Simulation summary

According to DFT (PBEsol), PdPtTe$_2$Se$_2$ [P2/m] has a theoretical density of 9.020 g/cc, a mean nearest-neighbour distance of 2.584 Å, a lattice constant a of 5.015 Å, a unit cell dimension b of 3.874 Å, a cell parameter along the c axis of 6.774 Å and an interaxial angle β in the conventional cell of 91.88 °.
At the DFT (PBEsol) level, a sheet of germanium monosulfide (under an in-plane biaxial strain of +1.5%) shows a calculated lowest direct band-gap energy E$_{dir}$ of 1.508 eV.
At the DFT (PBEsol) level, HfWN$_2$ [P$\bar{3}$m1] ((10$\bar{1}$0) plane strained biaxially by +0.5%) shows a density of states within about 0.2 eV of the Fermi energy of 0.211 states/eV per atom, a mean Fermi speed of 4.292 10⁵ m/s, an E$_{strained}$ − E$_{unstrained}$ of 1.036 meV per atom and a mean in-plane stress (negative in compression) of 3.269 GPa.
According to HSEsol, a sheet of ordered W$_{0.5}$Mo$_{0.5}$O$_3$ (remark: doubtful) has an electron affinity (EA) of 7.42 eV.
According to revTPSS, ordered Ca$_{0.5}$Sr$_{0.5}$SnO$_3$ [P4/mmm] (remark: doubtful: it includes the strain energy of another functional's geometry) has a formation energy per atom of -2.19 eV atom⁻¹.
At the PET-MAD-S 1.6 (machine-learned potential) level, Na5AgF6 [P2/m] shows a V/N of 12.7 A^3/atom.
According to PET-MAD-S 1.6 (machine-learned potential), titania-II (+1% axial strain in the [001] direction) has an E$_{strained}$ − E$_{unstrained}$ of 0.878 meV per atom and an applied uniaxial stress (σ > 0 for tension) of 2.744 GPa.
At the AM05 level, TiMoN$_2$ [P$\bar{3}$m1] (+1.5% biaxial strain in (0001), no Poisson relaxation) shows a mean Fermi speed of 3.220 10⁵ m/s.
According to DFT (PBE), cubic HfO2 [Fm-3m] has a formation energy per atom of -3.37 eV atom⁻¹. When HfO2 (phase not stated) is measured, the formation enthalpy is -1140 kJ/mol, or -3.94 eV/atom (298 K).
At the PET-OMAD-S (machine-learned potential) level, wurtzite ZnSe [P63mc] (at 2 GPa) shows a V/N of 21.7 A^3/atom. In the lab, ZnSe (P63mc) at ambient pressure shows a volume of 22.39 Å³/atom (diffraction).
At the DFT (PBEsol) level, YLuSe2F2 [R-3m, rhombohedral] shows a hole eff. mass (directional harmonic avg.) of 0.408 m0.
According to PBE+U, a sheet of CuNiO$_4$ (under an in-plane biaxial strain of +3%) has a valence band maximum below the vacuum level of 7.90 eV.